{"formula": "Ta3Mg5N8", "sg": "No. 12", "xc": "DFT-r2SCAN", "heat of formation [eV atom⁻¹]": -1.3}
{"formula": "BaSrZr2O6", "sg": "Cmmm", "xc": "DFT-r2SCAN", "heat of formation [eV atom⁻¹]": -3.6}
{"formula": "Li2C2O4 (lithium oxalate)", "sg": "No. 14", "xc": "DFT-r2SCAN", "heat of formation [eV atom⁻¹]": -1.7, "experimental value": "formation enthalpy = -1.782 eV/atom (powder, 298.15 K, solution calorimetry)"}
{"formula": "IrMgSr3O6", "sg": "No. 167", "xc": "DFT-r2SCAN", "heat of formation [eV atom⁻¹]": -2.5}
{"formula": "Rh5Ga6", "sg": "Immm", "xc": "DFT-r2SCAN", "heat of formation [eV atom⁻¹]": -0.7}
{"formula": "CsO2 (cesium superoxide)", "sg": "No. 12", "xc": "DFT-r2SCAN", "heat of formation [eV atom⁻¹]": -1.0, "experimental value": "CsO2 (I4/mmm): formation enthalpy = -286.2 kJ/mol (single crystal, 298 K)"}
{"formula": "half-Heusler TiFeTe", "xc": "r2SCAN+rVV10", "heat of formation [eV atom⁻¹]": -0.4}
{"formula": "TaFe4Ir", "sg": "P3m1", "xc": "DFT-r2SCAN", "heat of formation [eV atom⁻¹]": -0.2}
{"formula": "Sc2S5O13", "sg": "No. 2", "xc": "r2SCAN+rVV10", "heat of formation [eV atom⁻¹]": -1.8}
{"formula": "CaSr4Cl10", "sg": "No. 166", "xc": "DFT-HSE06", "heat of formation [eV atom⁻¹]": -2.6}
{"formula": "Ce2CdSb4", "sg": "P-4m2", "xc": "r2SCAN+rVV10", "heat of formation [eV atom⁻¹]": -0.8}
{"formula": "β-bismuth ferrite", "sg": "No. 62", "xc": "r2SCAN+U+rVV10", "heat of formation [eV atom⁻¹]": -1.5}
{"formula": "2H-tungsten disulfide", "xc": "r2SCAN+rVV10", "heat of formation [eV atom⁻¹]": -0.9, "experimental value": "formation enthalpy = -259.4 kJ/mol (thermochemical tables)"}
{"formula": "Al2InP3", "sg": "No. 9", "xc": "DFT-r2SCAN", "heat of formation [eV atom⁻¹]": -0.6}
{"formula": "Co3CsO6", "sg": "No. 63", "xc": "DFT-r2SCAN", "heat of formation [eV atom⁻¹]": -1.4}
{"formula": "NiZr2Ge2", "sg": "No. 12", "xc": "DFT-r2SCAN", "heat of formation [eV atom⁻¹]": -0.8}
{"formula": "ZrSiTe (zirconium silicon telluride)", "sg": "No. 129", "xc": "DFT-r2SCAN", "heat of formation [eV atom⁻¹]": -0.9}
{"formula": "Ca5Sn2Bi", "sg": "I4/mcm", "xc": "r2SCAN+rVV10", "heat of formation [eV atom⁻¹]": -0.9}
{"formula": "AgAsS", "sg": "No. 62", "xc": "DFT-HSE06", "heat of formation [eV atom⁻¹]": -0.1}
{"formula": "Zr2ScN3", "sg": "No. 164", "xc": "DFT-r2SCAN", "heat of formation [eV atom⁻¹]": -2.0}
{"formula": "ZnNaP", "sg": "No. 194", "xc": "DFT-r2SCAN", "heat of formation [eV atom⁻¹]": -0.6}
{"formula": "SnLi2N2", "sg": "No. 164", "xc": "DFT-r2SCAN", "heat of formation [eV atom⁻¹]": -0.4}
{"formula": "Sn8Cd4Be3PdP16", "sg": "No. 82", "xc": "DFT-r2SCAN", "heat of formation [eV atom⁻¹]": -0.2}
{"formula": "Ni6UGe4", "sg": "No. 187", "xc": "DFT-r2SCAN", "heat of formation [eV atom⁻¹]": -0.4}